Calculated properties

Crystal; Symmetry; Case; Theory; Remark; Result; expt.
bismuth zinc vanadium oxide BiZn24V15O64; No. 8; -; r2SCAN; -; volume per atom 11.2 Å3/atom; -
intermetallic Ta2MoOs; No. 225; (1 1 0) surface; r2SCAN; -; O adsorption energy (r2SCAN) -2.537 eV; -
TiSeCl; No. 11; (0 0 1) surface; r²SCAN+rVV10; -; WF 5.41 eV; -
yttrium indium oxide Y5In2O; No. 62; -; r2SCAN; -; calculated bandgap 0.00 eV; -
potassium aluminum arsenide K3Al2As3; No. 11; -; r2SCAN; -; volume per atom 27.9 Å3/atom; volume = 27.73 Å³/atom (293 K, diffraction)
BiBr2F; Immm; -; HSE06; -; calculated bandgap 3.48 eV; -
scandium germanide Sc3Ge2; No. 127; -; r2SCAN; -; ΔHf -0.84 eV atom⁻¹; -
Ca4Cu3Al; Pmm2; -; r2SCAN; -; net magnetization 0.00 μB/atom; -
magnesium cadmium sulfide MgCd3S4; No. 215; (1 1 0) surface; r²SCAN+rVV10; -; surface energy γ 0.63 J/m^2; -
yttrium nickel silicide YNiSi3; No. 65; -; r2SCAN; -; volume per atom 16.2 Å3/atom; YNiSi3 (Amm2): volume = 16.59 Å³/atom (diffraction)
Nd4AsS3; I4/mmm; -; r²SCAN+rVV10; 100% if the elements aren't told apart; proportion of the equilibrium particle surface occupied by the dominant facet type 67 %; -
nickel oxide Ni5O6; No. 12; (1 0 -1) surface, slab: large; learned potential, on a structure that it relaxed and DFT didn't; -; "adsorption energy of COOH predicted by a machine-learned interatomic potential on its own optimized structure, with no DFT optimization -1.91 eV; adsorption energy of HCOO predicted by a machine-learned interatomic potential on its own optimized structure, with no DFT optimization -0.50 eV; ΔΔE_ads(COOH − HCOO) (relaxed and evaluated with the same ML potential, not DFT-relaxed) -1.404 eV"; -